huntite-type NdFe3(BO3)4: theory against experiment

Highest zone-center phonon (calculated without LO-TO splitting). Calculations give 1305 cm⁻¹ with r²SCAN+U. In the lab it is 1302 cm⁻¹ (powder, IR absorption in KBr).

Volume. Calculations give 10.2 Å³/atom with r²SCAN+U. Measurements give 10.07 Å³/atom (diffraction).